DFT results

crystal  symmetry  system  method  remark  result  measured
CoPdCu  P-3m1  -  PBEsol  -  density of states within about 0.2 eV of the Fermi level 0.930 states/eV per atom; spin polarisation near the Fermi level -61.84 %; largest spin moment on one atom 1.849 μB  -
ReMoTe₄  P-6m2  -  r2SCAN+rVV10  -  density of states within about 0.2 eV of the Fermi level 0.604 states/eV per atom  -
Au₃Cu₃Sn₅Bi  P3m1  (0001) plane strained biaxially by +2.4%, remaining dimensions unchanged  r2SCAN  -  density of states within about 0.4 eV of the Fermi level 0.366 states/eV per atom; energy relative to the unstrained cell 13.14 meV/atom; mean in-plane stress, positive in tension 4.110 GPa  -
Pb₂ZrTiO₆  P4mm  -  r2SCAN  -  density 7.832 g/cm³; mean distance to the nearest neighbour 2.043 Å; lattice constant a 5.658 Å; lattice constant c 4.301 Å; shortest distance from Pb to another atom 2.526 Å  -
TiFeO3  R3c  -  r2SCAN+rVV10  -  net magnetic moment 0.80 μB per atom  -
CoNiSi2Bi2  R3m  -  LDA  -  formation energy 0.23 eV per atom  -
CoAgCu₂  C2/m  -  PBEsol  -  density of states within about 0.2 eV of the Fermi level 0.918 states/eV per atom; mean Fermi velocity 2.865 10⁵ m/s; spin polarisation near the Fermi level -62.54 %; largest spin moment on one atom 1.583 μB  -
Pb₅CdTe₆  C2/m  under uniaxial strain of +4.5% in the [010] direction  PET-MAD-S 1.6 (machine-learned potential)  -  volume 34.4 Å³ per atom  -
GeS  P6₃/mmc  -  r2SCAN+rVV10  -  density of states within about 0.2 eV of the Fermi level 0.115 states/eV per atom  -
Mo2CuCo  P3m1  -  MACE-MPA-0 (machine-learned potential)  without LO-TO splitting  highest zone-center phonon frequency 195 cm⁻¹  -
HgBe2SeTe2  I-4m2  -  PET-OMAD-S (machine-learned potential)  -  lowest optical phonon at the zone centre (negative if imaginary) 35.92 cm⁻¹  -
WVO4  I-4m2  -  optB88-vdW  -  density of states within about 0.2 eV of the Fermi level 0.510 states/eV per atom; spin polarisation near the Fermi level 74.38 %; largest spin moment on one atom 2.008 μB  -
CdSnSiGeO₇  P1  under biaxial strain of +1% in the (001) plane  SevenNet-0+D3(BJ) (machine-learned potential)  -  energy relative to the unstrained cell 1.530 meV/atom; mean in-plane stress, positive in tension 1.919 GPa  -
Sn₃Pb₃Si₂  Pmm2  external pressure of 1 GPa  LDA  -  density of states within about 0.2 eV of the Fermi level 0.184 states/eV per atom  -
Nb  Im-3m  -  PBEsol  -  volume 17.5 Å³ per atom  volume = 17.98 Å³/atom (diffraction)
LuTaO₄  Pmn2₁  -  SevenNet-0 (machine-learned potential)  -  lowest optical phonon at the zone centre (negative if imaginary) 17.06 cm⁻¹  -
BaPbZr₂O₆  Pmm2  under uniaxial strain of +1.6% in the [001] direction  PBE  -  mean electron effective mass 0.68 electron masses  -
VNbO4  Cmmm  +2% biaxial strain in the (010) plane  PBEsol  -  longest distance from V to its first shell of neighbours 2.003 Å; strain normal to the (010) plane -0.918 %  -
NbMoCN  P3m1  ordered, space group P3m1, 62% unlike pairs  PBE  -  formation energy -0.52 eV per atom  -
cubic TiS₂  -  under biaxial strain of +1.5% in the (001) plane  MACE-MPA-0 (machine-learned potential)  -  energy relative to the unstrained cell 1.511 meV/atom; mean in-plane stress, positive in tension 0.800 GPa  -
HfZr2TiO8  Pmm2  at 6 GPa  LDA  -  volume 10.0 Å³ per atom  -
Au₆CSi₂  P-62m  -  PET-OMat-S (machine-learned potential)  -  elastic constant C11 32.76 GPa; elastic constant C12 81.17 GPa; elastic constant C13 51.79 GPa; elastic constant C33 197.5 GPa; elastic constant C44 -6.60 GPa  -
WMoSe₃Te  P3m1  under uniaxial strain of -1.5% in the [1-100] direction  PET-OMat-S+D3(BJ) (machine-learned potential)  -  volume 20.7 Å³ per atom  -
GdAlO₃  R-3c  under uniaxial strain of +3% in the [1-100] direction  PBE  -  net magnetic moment 1.40 μB per atom  -